DFT results

formula	symmetry	method	remark	result	lab value
MnO(OH)	Cm, monoclinic	DFT-PBEsol	-	calculated band-gap energy 1.00 eV	-
Pr3Ni3Bi4	I-43d, cubic	DFT-r2SCAN	-	bulk modulus B 74 GPa	-
LaHTe	P6_3/mmc, hexagonal	DFT-PBE	-	total magnetic moment per atom 0.00 μB/atom	-
Hf3GeO8	P-43m, cubic	DFT-HSE06	-	calculated minimum vertical gap between the valence and conduction bands 6.14 eV; calculated SOC-corrected band gap 6.11 eV; density 9.58 g cm⁻³; decomposition energy (negative if stable) 16 meV/atom	-
RbMnCrS2	Cmme	DFT-r2SCAN	-	density 3.84 g cm⁻³; decomposition energy (negative if stable) 23 meV/atom; cohesive energy 3.77 eV atom⁻¹	-
RaFeO3	C2/c	r2SCAN+U	-	largest site-resolved magnetic moment 3.22 μ_B; net magnetization 0.00 T; E(lowest non-FM order) − E(FM) -93.2 meV per magnetic atom	-
Ni3Fe2SiO8	R-3m, rhombohedral	DFT-r2SCAN	-	E_f -1.74 eV atom⁻¹	-
Bi2GeO5	Cmc2_1, orthorhombic	r2SCAN+rVV10	-	total magnetic moment per atom 0.00 μB/atom	-
KLiUF8	I-4	r2SCAN+U	-	density 4.35 g cm⁻³; decomposition energy (negative if stable) 24 meV/atom	-
RbNi3O6	C2/m, monoclinic	DFT-r2SCAN	the magnetic order is undecided	total magnetic moment per atom 0.00 μB/atom	-
Ac2SnSe3	P-4m2	DFT-HSE06	-	calculated minimum vertical gap between the valence and conduction bands 0.57 eV; density 7.61 g cm⁻³; decomposition energy (negative if stable) 143 meV/atom	-
NaFeO3	Pmc2_1, orthorhombic	DFT-HSE06	-	E_f -1.09 eV atom⁻¹	-
W2OsB2	Immm, orthorhombic	DFT-r2SCAN	-	volume per atom 11.3 Å³ per atom	-
CsCoO2	I4_122, tetragonal	r2SCAN+U	-	E_f -1.36 eV atom⁻¹	-
Pb(AsF6)F	P-1, triclinic	r2SCAN+rVV10	-	volume per atom 12.7 Å³ per atom	volume 13.17 Å³/atom (diffraction)
UTa5Si3	Fmmm, orthorhombic	DFT-PBE	-	density 13.38 g cm⁻³; decomposition energy (negative if stable) 52 meV/atom; cohesive energy 7.23 eV atom⁻¹; Fermi-level density of states 0.83 per eV per atom	-
Y2MgSeS3	Cmcm, orthorhombic	DFT-r2SCAN	-	volume per atom 28.8 Å³ per atom	-
VO2	C2/m, monoclinic	r2SCAN+U	-	largest site-resolved magnetic moment 0.81 μ_B; net magnetization 0.28 T; E(lowest non-FM order) − E(FM) 2 meV per magnetic atom	-
CsLaTc2O6	Fm-3m, cubic	r2SCAN+rVV10	-	largest site-resolved magnetic moment 1.43 μ_B; net magnetization 0.00 T; E(lowest non-FM order) − E(FM) -407.1 meV per magnetic atom	-
K2WF7	C2221	r2SCAN+U	-	E_f -2.98 eV atom⁻¹	-
BaZnAl	Pnma	r2SCAN+rVV10	-	total magnetic moment per atom 0.00 μB/atom	-
Na5FeO3	Ama2	DFT-r2SCAN	-	density 2.68 g cm⁻³; decomposition energy (negative if stable) 60 meV/atom; cohesive energy 3.34 eV atom⁻¹	-
CsSH	I4/m, tetragonal	r2SCANh	-	total magnetic moment per atom 0.00 μB/atom	-
MnSn2O6	P-421m	r2SCAN+U	-	total magnetic moment per atom 0.00 μB/atom	-